Computed values

Formula  Space group  measured  Functional  Remark  Result
trigonal Al4Ga4Te3SeS4  P3m1  -  SevenNet-0+D3(BJ) (machine-learned potential)  -  volume 24.3 Å^3/atom
tetragonal Sn4MgS2Te3  I4/mmm  -  HSE06  -  calculated direct gap E_g,dir 0.513 eV
LaYAl2  P4/mmm  -  MS0  -  formation energy per atom -0.42 eV/atom
tetragonal BiSnInMg  P4mm  -  HSE06  -  calculated band gap 0.00 eV
Mo2CrNbN4  P-3m1  -  HSE12s  without LO-TO splitting  highest-frequency Γ mode without LO–TO splitting 725 cm⁻¹
orthorhombic HgPb2SSe2  Cmc21  -  SevenNet-l3i5 (machine-learned potential)  -  formation energy per atom -0.38 eV/atom
2H-CuScO2  -  volume = 12.79 Å³/atom (250 K, diffraction)  PBEsol  -  volume 12.5 Å^3/atom
orthorhombic Au3Mo  Pmmn  -  SevenNet-0 (machine-learned potential)  doubtful: it relaxed to a cell whose proportions differ from the given one's by over 8%  volume 17.9 Å^3/atom